Computed values

1. ZrSnHf₂Si₂O₁₂ (C2), uniaxial [010] strain of -3%: GGA-PBE (remark: doubtful) harmonic mean of the directional hole effective masses 3.058 m_0
2. CsInTe₃ (P2₁/c): GGA-PBEsol a-axis length 7.908 angstrom, unit-cell parameter b 13.19 angstrom, cell parameter along the c axis 7.839 angstrom, theoretical density 5.158 g/cc, average distance from each atom to its closest neighbor 2.996 angstrom, β angle of the conventional unit cell 96.69 °
3. PbTe (P63/mmc), -3% biaxial strain in the (0001) plane: CHGNet 0.3.0 (machine-learned potential) (remark: without LO-TO splitting) maximum zone-center phonon frequency (no LO-TO splitting) 74 cm^-1 [experiment: unstrained PbTe (rock salt, Fm-3m): highest zone-centre phonon 18 cm⁻¹ (5 K, optical spectroscopy)]
4. BaSrTi2O6 (P4/mmm), +1.5% biaxial strain in the (001) plane: GGA-PBE strain energy Es 5.258 meV per atom, direction-averaged in-plane stress σip (positive for tension) 4.534 GPa
5. ZrSSe (R3m): PBE+D3(BJ) cell volume per atom 22.9 Å³ per atom
6. Cu₂ZnSnSe₄ (I4̄2m): LDA cell volume per atom 22.3 Å³ per atom [experiment: volume 22.93 Å³/atom (diffraction)]
7. InGaP2 (Pmn21): MACE-MPA-0 (machine-learned potential) cell volume per atom 23.7 Å³ per atom
8. YAlGa6N8 (C2/m): SevenNet-0 (machine-learned potential) (remark: without LO-TO splitting) maximum zone-center phonon frequency (no LO-TO splitting) 665 cm^-1